{"formula": "2H-WSe2", "case": "P = 6 GPa", "xc": "HSE06@PBE", "calculated energy band gap [eV]": 0.96, "experiment": "WSe2 (P63/mmc): band gap 1.2 eV (n-type)"}
{"formula": "quartz-type BPO4", "case": "+1% isotropic strain within the (0001) plane", "xc": "BLYP+D3", "calculated energy band gap [eV]": 7.33}
{"formula": "Al2 Ba1 O6 Sn1", "sg": "R32", "case": "P = 4.5 GPa", "xc": "HSE06@PBE", "calculated energy band gap [eV]": 1.65}
{"formula": "Hf1 Pt1 S2 Se2", "sg": "Pm", "case": "+4.5% [010]/[100] shear strain", "xc": "LDA (VWN)", "calculated energy band gap [eV]": 0.29}
{"formula": "RuIrNi2Si8", "sg": "P4/mmm", "xc": "PBEsol", "calculated energy band gap [eV]": 0.00}
{"formula": "Ge2 Si3", "sg": "R-3m", "xc": "HSEsol", "calculated energy band gap [eV]": 1.04}
{"formula": "Ge1 Si2", "sg": "Cm", "case": "-0.8% [010] uniaxial strain", "xc": "PBEsol", "calculated energy band gap [eV]": 0.24}
{"formula": "Sc2 Se2 Te1", "sg": "R-3m", "xc": "LDA", "calculated energy band gap [eV]": 0.78}
{"formula": "O2 W1", "sg": "P4_2/mnm", "case": "lattice fixed to that of HfO2", "xc": "PBE", "calculated energy band gap [eV]": 0.00}
{"formula": "Ir2 Mn5 Mo1", "sg": "Amm2", "case": "+1.6% isotropic strain within the (010) plane", "xc": "PBE", "calculated energy band gap [eV]": 0.00}
{"formula": "2H-SiC", "sg": "P63mc", "case": "started as wurtzite", "xc": "HSE06", "calculated energy band gap [eV]": 3.21, "experiment": "band gap 3.2 eV (2H)"}
{"formula": "Sb1 Te2 V2", "sg": "P6_3/mmc", "case": "lattice fixed to that of Ni2SbTe2", "xc": "r²SCAN", "calculated energy band gap [eV]": 0.00}
{"formula": "Si1 Sn1", "sg": "P6_3mc", "xc": "optB88-vdW", "remark": "doubtful: the gap is so narrow that the bands may be crossed or inverted", "calculated energy band gap [eV]": 0.12}
{"formula": "Mg2HgZn2Te5", "sg": "Cm", "case": "R3m order with 0% unlike pairs", "xc": "vdW-DF-C09", "calculated energy band gap [eV]": 0.67}
{"formula": "As2 Ba1 Ga2", "sg": "P2_1/c", "xc": "HSE06@PBE", "calculated energy band gap [eV]": 1.77}
{"formula": "Mo2 S3 Se1", "sg": "P3m1", "xc": "PBE+D3(BJ)", "calculated energy band gap [eV]": 0.49, "experiment": "Mo2 S3 Se1 (alloy, P63/mmc): optical gap 1.79 eV (1 layer, photoluminescence)"}
{"formula": "Li4Cd2SnGeS8", "sg": "Pm", "xc": "PBEsol", "calculated energy band gap [eV]": 2.07}
{"formula": "Mo1 S1 Se1", "sg": "P3m1", "xc": "r2SCANh", "calculated energy band gap [eV]": 0.89, "experiment": "Mo1 S1 Se1 (P3m1): optical gap 1.78 eV (film, 1 layer, 0 K, photoluminescence of the neutral exciton)"}
{"formula": "Al1 As2 Ga1", "sg": "P3m1", "xc": "PBEsol", "calculated energy band gap [eV]": 0.82}
{"formula": "La1 O1 P1 Zn1", "sg": "P4/nmm", "case": "+1% isotropic strain within the (100) plane", "xc": "GW (G0W0@PBE)", "calculated energy band gap [eV]": 1.42, "experiment": "unstrained La1 O1 P1 Zn1 (P4/nmm): band gap 1.5 eV (approximate)"}
{"formula": "ideal beta-cristobalite SiO2", "case": "-1% isotropic strain within the (111) plane", "xc": "mBJ", "calculated energy band gap [eV]": 9.08, "experiment": "unstrained SiO2 (phase not stated): band gap 9.0 eV (indirect)"}
{"formula": "Mo3 Te8 W1", "sg": "Pmm2", "xc": "r²SCAN", "calculated energy band gap [eV]": 0.91}
{"formula": "Al1 Ga1 N2", "sg": "Cm", "case": "+2% (100) biaxial strain, out-of-plane dimension fixed", "xc": "PBE0@PBE", "calculated energy band gap [eV]": 4.57}
{"formula": "As1 Nb1 O6 Pb2", "sg": "Pmm2", "xc": "r²SCAN", "remark": "doubtful: the gap is so narrow that the bands may be crossed or inverted", "calculated energy band gap [eV]": 0.14}
{"formula": "Hf1 O4 Si1", "sg": "F-43m", "xc": "HSE06@PBE", "calculated energy band gap [eV]": 6.39, "experiment": "Hf1 O4 Si1 (amorphous): band gap 6.0 eV"}
{"formula": "AgCu4As3S4", "sg": "Pm", "case": "+1.5% biaxial strain in the (001) plane, other dimensions held", "xc": "PBE", "calculated energy band gap [eV]": 0.00}
{"formula": "MgNiO2", "sg": "R-3m", "case": "+1.2% biaxial strain in the (0001) plane", "xc": "PBEsol", "calculated energy band gap [eV]": 1.28}
{"formula": "Lu2 O7 Si2", "sg": "C2/m", "xc": "HSE06", "calculated energy band gap [eV]": 6.56, "experiment": "optical gap 7.15 eV (10 K, exciton peak in synchrotron VUV luminescence excitation)"}
{"formula": "Hf1 O2", "sg": "C2/m", "xc": "HSE06@PBE", "calculated energy band gap [eV]": 6.80, "experiment": "Hf1 O2 (phase not stated): band gap 6.0 eV (gate dielectric)"}
{"formula": "B2 RbCl", "case": "+0.5% isotropic strain within the (110) plane", "xc": "PBE", "calculated energy band gap [eV]": 5.11, "experiment": "unstrained RbCl (NaCl structure, Fm-3m): band gap 8.5 eV"}
{"formula": "Cs1 K1 Mg1 Se2", "sg": "P-4m2", "xc": "r²SCAN", "calculated energy band gap [eV]": 2.05}
{"formula": "Ga2 In1 P3", "sg": "I-4m2", "xc": "GLLB-SC", "calculated energy band gap [eV]": 2.18}